SnAl$_{2}$ZnN$_{4}$ [Pm] | HSE06 | computed smallest direct gap: 2.165 eV
Ga$_{6}$Co$_{3}$RuFe$_{2}$ [C2/m] | r2SCAN (remark: doubtful) | magnetic moment: 0.23 μB per atom
TiAs$_{2}$S$_{6}$ [R3], (0001)-plane biaxial strain: -0.75% | HSE06+D3 | lattice constant a: 6.143 Å | lattice constant c: 19.90 Å | density: 2.988 g/cm³ | mean distance to the nearest neighbour: 2.189 Å | shortest distance from As to its first shell of neighbours: 2.157 Å | longest distance from As to its first shell of neighbours: 2.345 Å
WGe$_{2}$ [I4/mmm], +1% uniaxial deformation along [110] | v2-sregTM | density of states within about 0.2 eV of the Fermi level: 0.236 states/eV per atom | mean Fermi velocity: 4.376 10⁵ m/s
VP$_{4}$ [C2/c] | HISS | density of states within about 0.2 eV of the Fermi level: 0.291 states/eV per atom
Cs2Ge2BrCl5 [Cm] | r²SCANh+SOC | computed smallest direct gap: 3.748 eV
ZnBeS$_{2}$ [P$\bar{4}$m2] | PBEsol (remark: without LO-TO splitting) | highest zone-center phonon: 568 cm⁻¹
PtMgPb$_{3}$Te$_{5}$ [R3m] | BEEF-vdW | volume: 31.3 Å³ per atom
L12 PtFe$_{3}$ [Pm$\bar{3}$m], (111)-plane biaxial strain: -3% | PBEsol | volume: 11.9 Å³ per atom; vs measured: unstrained PtFe3 (Pm-3m): volume 12.97 Å³/atom (diffraction)
Cd$_{3}$S$_{2}$Se [R3m] | HSE06 | formation energy: -0.77 eV per atom
Mg2SiO4 [P-3m1], +1.2% uniaxial strain along [1-100] | PBEsol | lowest optical phonon at the zone centre (negative if imaginary): 146.3 cm⁻¹ | mean electronic relative permittivity: 2.894 | long-wavelength refractive index (mean over directions): 1.701; vs measured: unstrained Mg2SiO4 (olivine): refractive index 1.651 (at 589 nm, mean index)
Zn$_{3}$Ba$_{3}$AsP$_{2}$H$_{3}$ [R3] | MACE-MPA-0 (machine-learned potential) | elastic constant C44: 40.15 GPa | Poisson's ratio (Hill average): 0.239 | longitudinal speed of sound in a polycrystal: 4.287 km/s | transverse speed of sound in a polycrystal: 2.511 km/s | elastic Debye temperature: 303.9 K
Sn$_{3}$Ni$_{2}$Cu$_{4}$Sb$_{3}$ [R32], (11$\bar{2}$0)-plane biaxial strain: +3% | r2SCAN | lowest optical phonon at the zone centre (negative if imaginary): 73.50 cm⁻¹
ordered Cs$_{0.5}$Rb$_{1.5}$AuBi [Pm] | PBEsol | shear modulus (Hill average): 5.36 GPa | Young's modulus (Hill average): 14.25 GPa | highest zone-centre vibration of the computed cell: 150.5 cm⁻¹ | Poisson's ratio (Hill average): 0.329 | longitudinal speed of sound in a polycrystal: 1.821 km/s | transverse speed of sound in a polycrystal: 0.919 km/s
FeCu$_{2}$SiS$_{4}$ [I$\bar{4}$2m] | PBEsol (remark: not the ground state) | volume: 17.2 Å³ per atom
Al$_{3}$N$_{2}$P [I$\bar{4}$m2] | N12 | bulk modulus: 155 GPa
Sn3H12GaN [R3m] | vdW-DF-cx (remark: doubtful: it includes the strain energy of another functional's geometry) | formation energy: 0.24 eV per atom
ordered K$_{0.5}$Na$_{0.5}$Mg$_{0.25}$Zn$_{0.75}$P [Fmm2], +1% uniaxial deformation along [100] | DD-RSH-CAM | computed smallest direct gap: 1.818 eV
CaSbO2Cl [P21/m], +2% biaxial strain in the (001) plane | evGW@r²SCAN | computed band gap: 5.68 eV
GaTi$_{4}$C$_{2}$As [P$\bar{6}$m2] | SOGGA | density of states within about 0.2 eV of the Fermi level: 0.527 states/eV per atom
ω-Nb [P6/mmm], +3% uniaxial deformation along [1$\bar{1}$00] | HSEsol | volume: 18.0 Å³ per atom; vs measured: unstrained Nb (Im-3m): volume 18.07 Å³/atom (diffraction)
Al$_{6}$P$_{2}$As$_{3}$Sb [P$\bar{4}$m2] | GFN1-xTB (tight binding) (remark: without LO-TO splitting) | highest zone-center phonon: 419 cm⁻¹
Au$_{2}$RhHf [P4/mmm] | r2SCAN | computed band gap: 0.00 eV
CuTl$_{2}$SbS$_{4}$ [I$\bar{4}$2m] | r2SCAN | density: 5.401 g/cm³ | mean distance to the nearest neighbour: 2.518 Å | lattice constant a: 5.436 Å | lattice constant c: 15.03 Å | mean distance from the Tl site to its 4 nearest neighbours: 3.080 Å
ordered PbSe$_{0.25}$Te$_{0.75}$ [P4/mmm], (110)-plane biaxial strain: +3% | HSE06 | computed band gap: 0.83 eV
Ir$_{2}$RbAs$_{2}$ [I4/mmm] | PBEsol | density of states within about 0.4 eV of the Fermi level: 0.306 states/eV per atom
CuPS3 [P42/mnm], +3.6% uniaxial strain along [001] | r²SCAN+D4 | volume: 20.4 Å³ per atom
ZnCdHg2Te4 [P-42m] | PBEsol | formation energy: -0.26 eV per atom
SnPb$_{3}$MgSe$_{5}$ [R3m], at the lattice parameters of MgPb$_{3}$SnS$_{5}$ | PBEsol | lowest optical phonon at the zone centre (negative if imaginary): 43.83 cm⁻¹
CuZr$_{2}$Hf [P4/mmm], (001)-plane biaxial strain: -0.8% | sX-LDA | density of states within about 0.2 eV of the Fermi level: 0.687 states/eV per atom | mean Fermi velocity: 3.172 10⁵ m/s
CdI2-type SiS$_{2}$, +0.5% uniaxial deformation along [11$\bar{2}$0] | PBEsol+D3(BJ) | energy relative to the unstrained cell: 0.278 meV/atom | uniaxial stress, positive in tension: 1.032 GPa
RhAgCs$_{2}$Cl$_{6}$ [P$\bar{3}$m1], (10$\bar{1}$0)-plane biaxial strain: +2% | r2SCAN | lattice constant c: 6.678 Å | density: 3.753 g/cm³ | mean distance to the nearest neighbour: 2.656 Å | shortest distance from Cs to its first shell of neighbours: 3.599 Å | longest distance from Cs to its first shell of neighbours: 3.682 Å | strain normal to the (10-10) plane: -0.696 %